DFT results

With PBE+U, we obtain for olivine-type MgCoSiO4 a mean atomic volume of 11 Å3/atom. With DFT (PBE), we obtain for cubic Al3BN4 (P-43m) a mean atomic volume of 9 Å3/atom. Calculations on trigonal Al3As2Sb (P3m1) (strained +1.5% in shear between [11-20] and [1-100]) with GW (G0W0 from LDA) yield a calculated bandgap energy of 1.1 eV. Calculations on monoclinic ZrPtS2Se2 (Pm) with optB86b-vdW yield a mean atomic volume of 22 Å3/atom. Calculations on trigonal GaAl2N3 (P3m1) (strained +3% in shear between [11-20] and [1-100]) with DFT (PBEsol) yield an avg. NN distance rNN of 1.897 Å, a minimum distance from N to its nearest neighbors of 1.887 Å and a longest N–neighbour distance in the first coordination sphere of 1.955 Å. With PBEsol0, we obtain for monoclinic Ba2ScNbO6 (C2/m) (using the Ba2NdNbO6 cell parameters) a calculated min. direct gap of 4.685 eV. Experimentally, unstrained LaAlO3 (Pm-3m) has a volume of 11.08 Å³/atom (diffraction). Calculations on cubic LaAlO3 (uniaxial strain ε = -2% along [001]) with PET-OMat-S (machine-learned potential) yield a mean atomic volume of 11 Å3/atom. Calculations on Ir2Pt2GeSi3 (Pm) (-1% biaxial strain in the (001) plane) with DFT (r2SCAN) yield a mean atomic volume of 15 Å3/atom. Calculations on 1T-PtSe2 (pressurized to 0.5 GPa) with PBE+D3(BJ) yield a minimum optical phonon frequency ω_min at the Γ point (imaginary modes negative) of 159.5 cm-1. Calculations on tetragonal BaPbNb2O6 (P4/mmm) with MACE-MPA-0 (machine-learned potential) yield a Hill shear modulus of 56.63 GPa, an E_VRH of 152.7 GPa, an elastic tensor component C11 of 285.8 GPa, an elastic tensor component C12 of 110.3 GPa, an elastic tensor component C13 of 114.4 GPa and an elastic tensor component C33 of 257.9 GPa. With hybrid DFT (HSE06), we obtain for monoclinic Sc5AlN6 (Cm) a calculated min. direct gap of 2.759 eV. With DFT (PBEsol), we obtain for Al5P2As3 (Imm2) a harmonic average of the effective mass of holes over crystal directions of 0.395 m_0. With SevenNet-l3i5 (machine-learned potential), we obtain for BaHfZn2 (P4/mmm) (remark: doubtful: it relaxed to a cell whose proportions differ from the given one's by over 8%; without LO-TO splitting) a maximum zone-center phonon frequency (no LO-TO splitting) of 162 cm-1. Experiment gives CdSe (F-43m) a band gap of 1.7 eV (sphalerite, 300 K, direct). Calculations on zincblende CdSe (F-43m) with PBE+D3(BJ) yield a calculated bandgap energy of 0.5 eV. With DFT (PBE), we obtain for tetragonal Al2Co (I4/mmm) (remark: without LO-TO splitting) a maximum zone-center phonon frequency (no LO-TO splitting) of 452 cm-1. Calculations on hexagonal AlBAs2 (P-6m2) with PBE+D3 yield an electronic DOS in a window of about ±0.2 eV centered on the Fermi energy of 0.068 states/eV per atom. With DFT (r2SCAN), we obtain for RuOS (Pmn21) a calculated min. direct gap of 1.754 eV. Calculations on YAl3N4 (Cm) with DFT (LDA) (remark: doubtful: it includes the strain energy of another functional's geometry) yield a heat of formation of -1.5 eV/atom. Calculations on BaVSe3 (P63/mmc) (spins alternating (0001) planes) with WC yield a magnetic moment per atom of 0.0 Bohr magnetons per atom. With HSE06@PBE, we obtain for monoclinic ordered Ge1.5Si1.5N4 (C2) (+1.6% (001) biaxial strain) a calculated min. direct gap of 4.311 eV. Calculations on hexagonal Be2Hf2AlSb (P-6m2) (-1.6% (0001) biaxial strain) with DFT (LDA) yield a lattice parameter a of 3.853 Å, a lattice constant c of 7.165 Å, a theoretical density of 9.439 g/cm³, an avg. NN distance rNN of 2.419 Å, a minimum distance from Hf to its nearest neighbors of 2.807 Å and a longest Hf–neighbour distance in the first coordination sphere of 2.907 Å. With GFN1-xTB (tight binding), we obtain for Al4As3Sb (R3m) (remark: without LO-TO splitting) a maximum zone-center phonon frequency (no LO-TO splitting) of 404 cm-1. With PW91, we obtain for rhombohedral PtAgCu3 (R3m) (+2.4% (11-20) biaxial strain) a calculated bandgap energy of 0.0 eV. Calculations on a 2D sheet of CaCl2 with HSE06@PBE yield a conduction band minimum below the vacuum level of 1.6 eV. With HSE06@PBE, we obtain for trigonal ordered GaSe0.625S0.375 (P3m1) (-1% (0001) biaxial strain) a calculated min. direct gap of 2.173 eV. Calculations on rhombohedral Al2O3 (R-3) with DFT (PBE) (remark: doubtful: it includes the strain energy of another functional's geometry) yield an energy relative to the Cmc21 phase of 8.29 meV atom⁻¹. With PBE+D3(BJ), we obtain for t-Se (remark: doubtful: it relaxed to a cell whose proportions differ from the given one's by over 8%) a conduction-band effective mass of 0.10 m_0. Calculations on LiBSe2 (P3m1) (+1.5% biaxial strain in the (0001) plane) with revPBE+D3(BJ) (remark: without LO-TO splitting) yield a maximum zone-center phonon frequency (no LO-TO splitting) of 785 cm-1. With DFT (r2SCAN), we obtain for rhombohedral Mn4CdO8 (R-3m) a largest local spin magnetic moment μ_spin of 4.320 μ_B. When unstrained GaN (wurtzite, P63mc) is measured, the band gap is 3.4 eV (optical). Calculations on wurtzite GaN (P63mc) (uniaxial strain ε = -1.5% along [0001]) with HSE06@PBE yield a calculated min. direct gap of 3.251 eV. Calculations on Ga3Al4P7 (R3m) (R3m order with 43% unlike pairs) with revPBE+D3(BJ) yield a calculated min. direct gap of 1.994 eV. Calculations on monoclinic MgPbGe2N4 (Cm) (pressurized to 7.5 GPa) with HSE06@PBE yield a calculated bandgap energy of 1.9 eV.